Computed values

Compound; Space group; Case; Functional; Remark; Result; expt.
(101)-oriented Ag1 Al1 Cd2 Te4 surface; I-42m; -; the study of adsorption in HSE06+D4 (starting from r2SCAN+rVV10's structures); -; E_ads of CO (HSE06+D4) -0.34 eV; -
(10-11)-oriented Al1 C2 Ta2 Ti1 surface; P63/mmc; -; DFT (r2SCAN); -; surface energy γ 2.5 J/m2; -
(001)-oriented Au1 Ba1 Ge1 Zn2 surface; I4mm; -; DFT (r2SCAN); -; surface energy γ 0.8 J/m2; -
O14 Sr5 W3; Aea2; Zr_{Sr} defect; the study of a defect in HSE06 (with r2SCAN's lattice and size correction); -; min(ET − EV, EC − ET) for the deepest defect level in HSE06 0.71 eV; -
copper(I) fluoride; Fm-3m; -; DFT (r2SCAN); -; "mass per unit volume 6.04 g/cm^3; cohesive energy (E_coh) 3.34 eV per atom; density of states at the Fermi level 0.616 per eV per atom"; -
(10-2)-oriented B2 Mg1 Mn1 O5 surface; P-1; -; DFT (r2SCAN); -; ionization potential (IP) 4.8 eV; -
Cl1 O48 Rh16 W7; Fmmm; -; DFT (r2SCAN); the magnetic order is undecided; "largest atomic magnetic moment 0.25 μB; saturation magnetisation μ_0M_s 0.03 T"; -
(01-15)-oriented Co2 Ga4 Mn1 surface; R-3m; -; DFT (r2SCAN); on (01−15), next to Co; r2SCAN energy of H2 fragments coadsorbed on neighboring sites -0.60 eV; -
tritin tetroxide; P21/c; Ca_{i} defect; the study of a defect in DD-RSH-CAM (with r2SCAN+rVV10's lattice and size correction); -; "DD-RSH-CAM acceptor ionisation energy of the defect, measured from the valence band edge 2.76 eV; deepest defect level from the nearest band edge (DD-RSH-CAM) 1.39 eV"; -
In1 Sc1 Se2; R-3m; start: HSE06; GW (G₀W₀@HSE06); -; calculated E_gap 0.8 eV; -
Ag4 Eu1 Ga1; Cmmm; ion: Ag, by: vacancy, directions: 1; r2SCAN (on a learned potential's structures, which DFT didn't relax again where its forces were small, with any size correction from that potential's own relaxations); -; Em(V_Ag) along the lowest-barrier path 0.65 eV; -
NaTaN2; R-3m; -; DFT (r2SCAN); -; lowest antisite pair formation energy 2.34 eV; -
Cd1 S1 Se1 Zn1; R3m; -; HSE06+D3; -; calculated E_gap 1.7 eV; Cd0.5Zn0.5S0.5Se0.5 (wurtzite, P63mc): band gap 2.45 eV (film, 300 K, optical transmission)
Ba1 O4 Sn3; P-62c; -; G0W0 with the Wannier-Mott model (from r2SCAN); with the binding by the Wannier-Mott model; "calculated G0W0+BSE optical gap 2.96 eV; lowest zero-momentum exciton energy EX (G0W0/BSE) 2.96 eV"; -
9R-barium manganite; -; -; hybrid DFT (HSE06); -; "largest atomic magnetic moment 2.58 μB; saturation magnetisation μ_0M_s 0.00 T; energetic preference for ferromagnetism over the lowest-lying alternative ordering -72 meV per magnetic atom"; BaMnO3 (P63/mmc): ordered moment 1.31 μB (for Mn, 1.7 K, neutron powder diffraction)
Ba2PbTeO6; C2/m; -; hybrid DFT (HSE06); -; net magnetic moment μ 0.0 Bohr magnetons per atom; -